Simulation summary

Crystal & Symmetry & System & expt. & Theory & Remark & Result \\
\hline
ordered Rb$_{0.5}$K$_{0.5}$Cl & #123 & +1% [100] uniaxial strain & - & PBE & - & lowest Γ-point phonon frequency excluding acoustic modes (imaginary reported as negative) 49.07 1/cm; average high-frequency dielectric constant 2.274; directionally averaged long-wavelength refractive index 1.508 \\
Al$_{5}$NiCo$_{4}$ & #83 & - & - & SevenNet-0 (machine-learned potential) & - & lowest Γ-point phonon frequency excluding acoustic modes (imaginary reported as negative) 133.3 1/cm \\
cadmium silicon arsenide (CdSiAs$_{2}$) & #156 & - & - & LDA & - & lowest Γ-point phonon frequency excluding acoustic modes (imaginary reported as negative) 42.42 1/cm \\
Zn$_{3}$CdMg$_{2}$O$_{6}$ & #8 & -0.75% [001] uniaxial strain & - & r2SCAN & - & lowest Γ-point phonon frequency excluding acoustic modes (imaginary reported as negative) 61.78 1/cm; average high-frequency dielectric constant 3.876; directionally averaged long-wavelength refractive index 1.969 \\
PbMg & #123 & (001) in-plane biaxial strain of +3.6%, no out-of-plane cell relaxation & - & LDA & doubtful & lowest Γ-point phonon frequency excluding acoustic modes (imaginary reported as negative) 146.7 1/cm \\
wurtzite ZnSe & P63mc & - & - & PBEsol & - & lowest Γ-point phonon frequency excluding acoustic modes (imaginary reported as negative) 53.26 1/cm \\
alpha-aluminum fluoride & - & - & - & PBE & doubtful & lowest Γ-point phonon frequency excluding acoustic modes (imaginary reported as negative) 77.72 1/cm \\
molybdenum diselenide (MoSe$_{2}$) & - & isolated sheet, uniaxial strain ε$_{xx}$ = -0.5%, x ∥ shortest lattice vector & - & PBEsol & - & lowest Γ-point phonon frequency excluding acoustic modes (imaginary reported as negative) 168.1 1/cm \\
IrSe2 & P-3m1 & +2.4% biaxial strain in the (0001) plane & - & PBE+D3(BJ) & - & lowest Γ-point phonon frequency excluding acoustic modes (imaginary reported as negative) 147.1 1/cm \\
AuCuSb2 & P-3m1 & - & - & PET-OMat-S (machine-learned potential) & - & lowest Γ-point phonon frequency excluding acoustic modes (imaginary reported as negative) 64.96 1/cm \\
titanium monosilicide (TiSi) & #65 & uniaxially strained by -3% along [001], zero transverse strain & - & PET-OMAD-S (machine-learned potential) & - & lowest Γ-point phonon frequency excluding acoustic modes (imaginary reported as negative) 209.8 1/cm \\
Li2O & Fm-3m & +3.6% biaxial strain in the (110) plane & - & PBEsol & - & lowest Γ-point phonon frequency excluding acoustic modes (imaginary reported as negative) 360.5 1/cm \\
FeInO$_{3}$ & #221 & - & - & PBEsol & - & lowest Γ-point phonon frequency excluding acoustic modes (imaginary reported as negative) -103.0 1/cm \\
ordered Cd$_{0.4}$Hg$_{0.4}$Zn$_{0.2}$Se & #44 & - & - & Stillinger-Weber (force field) & - & lowest Γ-point phonon frequency excluding acoustic modes (imaginary reported as negative) 40.04 1/cm \\
InAlAsSb & Pmm2 & +1% biaxial strain in the (001) plane, other dimensions held & - & PET-MAD-S 1.6 (machine-learned potential) & - & lowest Γ-point phonon frequency excluding acoustic modes (imaginary reported as negative) 60.29 1/cm \\
Fe2Co3Pt & Cmmm & - & - & PBE & - & lowest Γ-point phonon frequency excluding acoustic modes (imaginary reported as negative) -46.86 1/cm \\
Sb$_{2}$Se$_{2}$Te & #166 & (0001)-plane biaxial strain: -1% & - & PET-MAD-S 1.6+D3(BJ) (machine-learned potential) & - & lowest Γ-point phonon frequency excluding acoustic modes (imaginary reported as negative) 62.25 1/cm \\
ordered Hf$_{0.75}$Zr$_{0.25}$O$_{2}$ & #115 & - & - & SevenNet-0 (machine-learned potential) & - & lowest Γ-point phonon frequency excluding acoustic modes (imaginary reported as negative) -50.17 1/cm \\
rhombohedral GeSe & R3m & - & - & LDA & - & lowest Γ-point phonon frequency excluding acoustic modes (imaginary reported as negative) 74.95 1/cm \\
cubic tungsten trioxide & - & (001) in-plane biaxial strain of +3%, no out-of-plane cell relaxation & - & PBE & - & lowest Γ-point phonon frequency excluding acoustic modes (imaginary reported as negative) -423.8 1/cm \\
Cu3Sn & P63/mmc & +3% uniaxial strain along [1-100] & - & PBEsol & - & lowest Γ-point phonon frequency excluding acoustic modes (imaginary reported as negative) 81.86 1/cm \\
InYN$_{2}$ & #129 & - & - & r2SCAN & - & lowest Γ-point phonon frequency excluding acoustic modes (imaginary reported as negative) 95.98 1/cm \\
InGaN2 & P-4m2 & - & - & LDA & - & lowest Γ-point phonon frequency excluding acoustic modes (imaginary reported as negative) 145.1 1/cm \\
ordered PbZr$_{0.5}$Ti$_{0.5}$O$_{3}$ & #99 & - & PbZr0.5Ti0.5O3 (alloy, P4mm): refractive index 2.54 (film, ellipsometry at 633 nm); PbZr0.5Ti0.5O3 (perovskite, P4mm): electronic permittivity 5.64 (film, spectroscopic ellipsometry) & PBE & - & lowest Γ-point phonon frequency excluding acoustic modes (imaginary reported as negative) 33.26 1/cm; average high-frequency dielectric constant 6.237; directionally averaged long-wavelength refractive index 2.498; extraordinary minus ordinary refractive index -0.089 \\
rock-salt TiC & Fm-3m & +3% biaxial strain in the (111) plane & - & MEAM (force field) & - & lowest Γ-point phonon frequency excluding acoustic modes (imaginary reported as negative) 674.7 1/cm \\
Cd2ZnTe3 & I-4m2 & -3% uniaxial strain along [001] & - & r2SCAN & - & lowest Γ-point phonon frequency excluding acoustic modes (imaginary reported as negative) 36.19 1/cm \\
L12 PdCu3 & Pm-3m & - & - & PBEsol & - & lowest Γ-point phonon frequency excluding acoustic modes (imaginary reported as negative) 152.3 1/cm \\
Al$_{5}$Rh$_{2}$Ni & #25 & - & - & PET-OMat-S (machine-learned potential) & - & lowest Γ-point phonon frequency excluding acoustic modes (imaginary reported as negative) 70.94 1/cm \\
ordered Cd$_{0.5}$Zn$_{0.5}$S & #115 & - & - & PBEsol+U & - & lowest Γ-point phonon frequency excluding acoustic modes (imaginary reported as negative) 69.45 1/cm \\
lithium zinc thiophosphate (LiZnPS$_{4}$) & #82 & - & - & PBE & - & lowest Γ-point phonon frequency excluding acoustic modes (imaginary reported as negative) 81.59 1/cm; average high-frequency dielectric constant 4.804; directionally averaged long-wavelength refractive index 2.192; extraordinary minus ordinary refractive index 0.035 \\
CuAl$_{2}$ & #164 & (11-20)-plane biaxial strain: +1.5% & - & PET-OMat-S (machine-learned potential) & - & lowest Γ-point phonon frequency excluding acoustic modes (imaginary reported as negative) 20.56 1/cm \\
Ge3Si & P63mc & +1.5% shear strain between [0001] and [1-100] & - & PBEsol & - & lowest Γ-point phonon frequency excluding acoustic modes (imaginary reported as negative) 49.69 1/cm \\